Simulation summary

| Crystal | Symmetry | System | experiment | Method | Remark | Work function Φ [eV] |
|---|---|---|---|---|---|---|
| Au | Im-3m | (110) surface, 11.7 Å film | Au (fcc, Fm-3m): work function = 5.37 eV ((110) face) | PW91 | - | 5.1 |
| cubic NbCoPb intermetallic | F-43m | (110) face, 4.2 Å slab | - | LDA | - | 4.4 |
| orthorhombic yttrium aluminum silicide Y2AlSi2 (100) surface | Immm | 8.1 Å slab | - | PBEsol | - | 3.7 |
| MoAlB MAB phase (001) surface | - | 7.7 Å slab | - | MS2 | - | 4.4 |
| copper zinc oxide CuZnO2 | - | (110) slab, thickness ≈ 8 Å, indexed as {110} in the underlying tetragonal cell, Pb substituted for the outermost Cu | - | LDA | - | 4.8 |
| trigonal cadmium nickel oxide CdNiO2 (11-20) surface | P3m1 | 4.9 Å slab | - | PBE | - | 4.1 |
| orthorhombic tantalum iron phosphide TaFeP (010) surface | Pnma | 5.3 Å slab | - | LDA | doubtful | 4.8 |
| orthorhombic W4Mo intermetallic | Fmmm | (010) face, 6.7 Å slab | - | r2SCAN | - | 4.9 |
| monoclinic HfSnS2Se2 | Pm | 2D form, N = 2 layers | - | r2SCAN | doubtful | 6.1 |
| Pt2Ni3 intermetallic | - | (100) slab, slab thickness ca. 8 Å, Miller indices {211} in the underlying cubic lattice, Au substitution at the outermost Pt positions | - | PBE | - | 5.0 |
| WSSe | R3m | sheet, 5 layers | - | PBEsol | doubtful | 5.7 |
| HfSiS | P4/nmm | (100) surface, 3.5 Å film | - | RPBE | - | 4.4 |
| monoclinic Ga2PAs (001) surface | C2/m | 20.0 Å slab | - | LDA | - | 4.7 |
| WC-type tantalum monocarbide (11-20) surface | - | 9.1 Å slab | TaC (Fm-3m): work function = 4.38 eV | PBE | - | 4.2 |
| orthorhombic vanadium(III) oxide chloride | Pmmn | 2D form, N = 2 layers | - | PBE+D3(BJ) | - | 5.2 |
| hexagonal Mo3Sn intermetallic | P6_3/mmc | (0001) face, 7.0 Å slab | - | PBE | - | 4.5 |
| Th2Al | - | (101) film, about 11 Å thick, with La for the outermost Th | - | PBEsol | - | 2.9 |
| MnP-type ZrTe | Pnma | (010) surface, 5.7 Å film | - | PBE | - | 3.8 |
| tetragonal MgIn3 intermetallic | I4/mmm | (100) face, 9.2 Å slab | - | r2SCAN | - | 4.1 |
| WGeSi | - | (100) slab, about 8 Å thick, with tantalum in place of the outermost germanium | - | PBE | - | 4.4 |
| aluminium | - | (311) slab, about 11 Å thick, with indium in place of the outermost aluminum | - | optB86b-vdW | doubtful | 4.1 |
| NbAs | I41md | (110) surface, 7.3 Å film | - | LDA | - | 4.3 |
| orthorhombic Ta5NbC3N3 (010) surface | Amm2 | 4.5 Å slab | - | r2SCAN | - | 4.5 |
| Hf4CN2 | I4/mmm | (100) surface, 11.2 Å film | - | r2SCAN | - | 2.9 |
| palladium (110) surface | - | 5.5 Å slab | work function = 5.2 eV ((110) face) | PBE+rVV10L | - | 5.1 |
| rhombohedral calcium subnitride (11-20) surface | R-3m | 5.3 Å slab | Ca2N (R-3m): work function = 2.6 eV (plane perpendicular to the anionic electron layer) | r2SCAN | - | 2.4 |
| RhGe | Pnma | (100) surface, 11.4 Å film | - | PBEsol | - | 4.6 |
| HfMoC | P3m1 | (11-20) surface, 7.8 Å film | - | RPBE | - | 3.3 |
| orthorhombic platinum monosilicide (001) surface | Pnma | 9.0 Å slab | PtSi (Pnma): work function = 4.97 eV | PBE | - | 4.8 |
| tetragonal TaRe2 intermetallic | I4/mmm | (110) face, 6.7 Å slab | - | PBEsol | - | 4.7 |
| rhombohedral lanthanum cobalt germanide LaCo2Ge (11-20) surface | R-3m | 8.1 Å slab | - | vdW-DF | - | 3.1 |
| tetragonal copper(II) oxide (101) surface | P4_2/mmc | 10.2 Å slab | CuO (C2/c): work function = 5.34 eV (photoelectric threshold of semiconductor, surface possibly not fully clean) | PBE | - | 5.4 |